## Li2TiF6 (P-31m)
r2SCAN+D3(BJ) results
average volume per atom: 10 Å³ per atom
experimental value: Li2TiF6 (P42/mnm): volume 10.64 Å³/atom (diffraction)

## LaSeO3H (No. 11)
HSE results
average volume per atom: 19 Å³ per atom

## Ba2Lu2O5 (No. 123), -1.5% biaxial strain in the (001) plane
MACE-MPA-0 (machine-learned potential) results
average volume per atom: 17 Å³ per atom

## RbAsS2 (No. 9)
GGA-PBEsol results
average volume per atom: 31 Å³ per atom

## RbKSeS (No. 156)
PET-MAD-S 1.6 (machine-learned potential) results
average volume per atom: 35 Å³ per atom

## Cu2ScAlSe4 (No. 121)
HSE results
average volume per atom: 23 Å³ per atom

## Cd4Mg2Se5Te (P3m1), at 0.5 GPa
mBEEF results
average volume per atom: 29 Å³ per atom

## anticotunnite lithium oxide, -1.2% biaxial strain in the (001) plane
rigid-ion Morse (force field) results
average volume per atom: 8 Å³ per atom
experimental value: unstrained Li2O (Fm-3m): volume 8.18 Å³/atom (diffraction)

## calcium hexafluoroplumbate (No. 225), at 2 GPa
SCAN+rVV10 results
average volume per atom: 19 Å³ per atom

## zirconium triselenide (No. 11), +1% uniaxial strain along [010]
HSE06+D3(BJ) results
average volume per atom: 23 Å³ per atom
experimental value: unstrained ZrSe3 (P21/m): volume 23.89 Å³/atom (diffraction)

## Ti3STe5 (No. 156)
SCAN+rVV10 results
average volume per atom: 26 Å³ per atom

## Ga2SiS (No. 122), +2% uniaxial strain along [100]
r2SCAN-L results
average volume per atom: 22 Å³ per atom